At the r²SCAN level, the (101) Rb$_{2}$ZrCl$_{4}$Br$_{2}$ surface [I4/m] (11.9 Å slab) shows an electron affinity of 3.31 eV.

At the MACE-MPA-0 (machine-learned potential) level, neutral Ce on the Ba site in barium cerium nitride BaCeN$_{2}$ [P6$_{3}$/mmc] (32-atom simulation cell, with respect to the elemental phases) shows a defect formation energy of -1.57 eV.

At the PBEsol level, a (110) slab of tetrataenite (FeNi) (5.2 Å slab) shows a density of states within about 0.2 eV of the Fermi level of 1.035 states/eV per atom, a spin polarisation near the Fermi level of -57.82 % and a largest spin moment on one atom of 2.923 μB.

At the rev-vdW-DF2 level, Cl replacing S (next to 3 Sn) in HfSn$_{3}$S$_{2}$Se$_{6}$ [Pm] (1-in-8 replacement) shows a calculated gap between filled and empty levels of 0.000 eV.

At the r²SCAN level, the (101) Cs$_{2}$SeF$_{4}$Cl$_{2}$ surface [I4/m] (17.4 Å slab) shows an electron affinity of 2.91 eV.

At the HSE12 level, the (010) CsCNSe surface [Pnma] (12.7 Å slab) (remark: doubtful: it includes the strain energy of another functional's geometry) shows a surface energy of 0.07 J/m².

At the PET-OMat-S (machine-learned potential) level, a neutral Al-site vacancy in Ga$_{2}$Al$_{2}$P$_{3}$As [C2] (32-atom simulation cell, with respect to the elemental phases) shows a defect formation energy of 4.43 eV.

At the r²SCAN level, the (110) surface of CaAuZn3 [Cmcm] (10.2 Å film) shows a work function of 3.70 eV.

According to r²SCAN, the (010) surface of Rh6CuAl5 [Cmmm] (6.3 Å film) has a density of states within about 0.2 eV of the Fermi level of 0.544 states/eV per atom.

At the HSE06 level, ordered AlP$_{0.25}$As$_{0.75}$ [Pm] shows a calculated widest gap near the Fermi level of 2.346 eV and a calculated gap between filled and empty levels of 2.346 eV.

According to HSEsol+SOC, the (010) surface of CsHIF7 [P-1] (15.5 Å film) has a calculated band gap of 5.95 eV.

According to PET-OMat-S (machine-learned potential), a (101) slab of Ti$_{3}$Fe$_{2}$Al intermetallic [P4/mmm] (8.3 Å slab) has a surface energy of 2.19 J/m².

At the HSE06 level, Ti3ZrO [Pm-3m] shows a calculated band gap of 0.00 eV.

According to HSE06, AuAgCu$_{2}$ intermetallic [Pmmm] has a calculated band gap of 0.00 eV.

At the WC level, B replacing Ga (site 1 of 3) in Ga$_{2}$Al$_{2}$PAs$_{3}$ [Cm] (12.5% B-doped) shows a calculated widest gap near the Fermi level of 1.078 eV and a calculated gap between filled and empty levels of 1.078 eV.

According to PBEsol, Co replacing Pt in A15 V$_{3}$Pt (1-in-8 replacement) has a density of states within about 0.4 eV of the Fermi level of 1.227 states/eV per atom.

According to r²SCAN+SOC, neutral Si on the Te site (site 2 of 2) in Sc$_{8}$SiAs$_{3}$Te$_{4}$ [R$\bar{3}$m] (32-atom simulation cell, with respect to the elemental phases) (remark: doubtful: it includes the strain energy of another functional's geometry) has a defect formation energy of 1.61 eV.

According to HSE06, a (110) slab of Mg$_{2}$Zn$_{3}$Ga$_{4}$ intermetallic [Fmmm] (4.4 Å slab) (remark: doubtful: the cells may differ in a second way, such as a distortion that only some of them made, so their differences needn't come from the stated change) has a density of states within about 0.2 eV of the Fermi level of 0.216 states/eV per atom.

At the r²SCAN+rVV10 level, a (110) slab of Sc$_{5}$PtNi$_{4}$ intermetallic [P4/mmm] (8.9 Å slab) shows a work function of 3.62 eV.

At the HSE06 level, Ca$_{2}$ScSbO$_{6}$ [Fm$\bar{3}$m] shows an energy of formation of -2.71 eV per atom.

At the PBEsol level, Co$_{4}$NiPtAl$_{6}$ intermetallic [C2/m] shows a density of states within about 0.4 eV of the Fermi level of 0.478 states/eV per atom, a spin polarisation near the Fermi level of 16.06 %, a shear modulus (Hill average) of 92.58 GPa, a Young's modulus (Hill average) of 238.4 GPa, a highest zone-centre vibration of the computed cell of 402.3 cm⁻¹ and a largest spin moment on one atom of 0.541 μB.

According to DD-PBE0, Cd replacing Zn in MgZnSi$_{2}$O$_{6}$ [C2/c] (1-in-4 replacement) has a calculated widest gap near the Fermi level of 7.342 eV and a calculated gap between filled and empty levels of 7.342 eV.

At the PBEsol level, LaFe2PN [Cmcm] shows an energy of formation of -0.97 eV per atom.

According to r²SCAN, Cd replacing Mg in Mg$_{2}$AuZn$_{3}$ intermetallic [R$\bar{3}$m] (1-in-8 replacement) has a lattice constant a of 5.148 Å, a lattice constant c of 13.02 Å, a mean distance from the doped site to its 16 nearest neighbours of 3.103 Å and a change in volume per atom of 0.273 %.

At the PBEsol level, a thin (100)-oriented layer of Mg$_{2}$LaZn$_{2}$ intermetallic (≈9-Å-thick layer with the outermost La substituted by Y, indices in the ordered crystal's lattice basis) shows a work function of 3.55 eV.

At the HSE06 level, a neutral Cl vacancy in Rb2ReCl6 [Fm-3m] (36-atom cell) (remark: not the ground state; doubtful) shows a calculated widest gap near the Fermi level of 1.797 eV, a calculated gap between filled and empty levels of 1.797 eV, a net spin moment of the cell of 5 μB and a largest spin moment on one atom of 3.321 μB.

At the PBEsol level, the (100) ThCuPO surface [P4/nmm] (7.7 Å slab) shows a surface energy of 1.54 J/m².

At the r²SCAN level, TiPtS4 [I41md] shows an energy of formation of -0.74 eV per atom.

According to EV93, a neutral O-site vacancy in magnesium nickel oxide MgNiO$_{3}$ [R$\bar{3}$] (supercell size: 40 atoms) has a net spin moment of the cell of 1.991 μB and a largest spin moment on one atom of 0.666 μB.

At the DSH level, TeSO$_{4}$ [Ima2] shows a median energy of the optical transitions of 9.323 eV.

According to r²SCAN+D3(BJ), Ga replacing Al in sodium tetraiodoaluminate [I$\bar{4}$] (1-in-8 replacement) (remark: doubtful: it relaxed to a cell whose proportions differ from the given one's by over 8%) has a substitution energy of 0.81 eV.

At the HSE06 level, C substituting for S (site 2 of 3) in Cu2CdSiS4 [Pmn21] (1 in 16) shows a calculated widest gap near the Fermi level of 1.665 eV and a calculated gap between filled and empty levels of 0.401 eV. Experiment gives undoped Cu2CdSiS4 (Pmn21) a band gap of 2.52 eV (powder, UV/Vis/NIR diffuse reflectance).